Simulation summary

| formula | symmetry | case | method | remark | result | lab value |
|---|---|---|---|---|---|---|
| WGeSi | Cm | +1% uniaxial strain along [010] | AM05 | - | density of states within about 0.2 eV of the Fermi level 0.141 states/eV per atom | - |
| CoIrRu2CuAl5 | Pm | - | DFT-PBE | - | density of states within about 0.2 eV of the Fermi level 0.312 states/eV per atom; spin polarisation near the Fermi level -1.12 %; largest spin moment on one atom 0.232 μB | - |
| GdRu2Si2 | I4/mmm | - | DFT-PBEsol | - | density of states within about 0.2 eV of the Fermi level 0.541 states/eV per atom; spin polarisation near the Fermi level -10.86 %; largest spin moment on one atom 6.813 μB | ordered moment = 6.98 μB (for Gd, at 5 K, by neutron diffraction, on a powder) |
| rock-salt indium monoselenide | - | - | PBE+D3(BJ) | - | density of states within about 0.2 eV of the Fermi level 0.487 states/eV per atom; mean Fermi velocity 8.612 10⁵ m/s; shear modulus (Hill average) 14.94 GPa; Young's modulus (Hill average) 41.25 GPa; energy relative to the C2/m structure 33.18 meV/atom | - |
| ordered W0.8Mo0.2C | Cm | pressure: 20 GPa | DFT-PBEsol | - | density of states within about 0.2 eV of the Fermi level 0.154 states/eV per atom | - |
| Sr2ZnBi2 | Ibam | - | DFT-r2SCAN | doubtful | density of states within about 0.2 eV of the Fermi level 0.035 states/eV per atom | - |
| TmN (thulium nitride) | Fm-3m | - | r2SCAN+D4 | not the ground state | density of states within about 0.2 eV of the Fermi level 2.246 states/eV per atom; mean Fermi velocity 1.007 10⁵ m/s; spin polarisation near the Fermi level -98.77 %; largest spin moment on one atom 1.797 μB | - |
| La4InSnPb4 | P4/m | - | DFT-r2SCAN | - | density of states within about 0.2 eV of the Fermi level 0.517 states/eV per atom | - |
| NiNbS4 | P-6m2 | - | vdW-DF-cx | - | density of states within about 0.2 eV of the Fermi level 0.555 states/eV per atom | - |
| D03 LaMg3 | - | - | DFT-PBEsol | - | density of states within about 0.2 eV of the Fermi level 0.520 states/eV per atom; mean Fermi velocity 5.412 10⁵ m/s; Drude plasma energy (mean over directions) 4.075 eV; resistivity times mean free path, ρλ (mean over directions) 16.63 10⁻¹⁶ Ω m² | - |
| Cu2ZnSnS4 (CZTS) | P4mm | - | rev-vdW-DF2 | doubtful: the k-mesh, or the interpolation on it, may be too coarse | density of states within about 0.2 eV of the Fermi level 0.335 states/eV per atom | - |
| WMoCuAl5 | P4/mmm | -1.6% equibiaxial strain in (001) | revTPSS | doubtful | density of states within about 0.2 eV of the Fermi level 0.122 states/eV per atom | - |
| HfTaTi2Si4 | Pmm2 | pressure: 6 GPa | vdW-DF-cx | - | density of states within about 0.2 eV of the Fermi level 0.542 states/eV per atom | - |
| cubic SrVO3 | Pm-3m | -0.5% biaxial strain in the (111) plane | DFT-PBEsol | - | density of states within about 0.2 eV of the Fermi level 0.307 states/eV per atom; largest spin moment on one atom 0.000 μB; energy relative to the unstrained cell 0.750 meV/atom; mean in-plane stress, positive in tension -2.067 GPa | - |
| ordered Ba1.5Sr0.5Bi | Immm | +0.75% equibiaxial strain in (010) | DFT-PBE | - | density of states within about 0.2 eV of the Fermi level 0.466 states/eV per atom; energy relative to the unstrained cell 0.675 meV/atom; mean in-plane stress, positive in tension 0.351 GPa | - |
| CsPdCl3 | P6_3/mmc | fixed CsCuCl3 cell | DFT-PBE | - | density of states within about 0.2 eV of the Fermi level 1.127 states/eV per atom | - |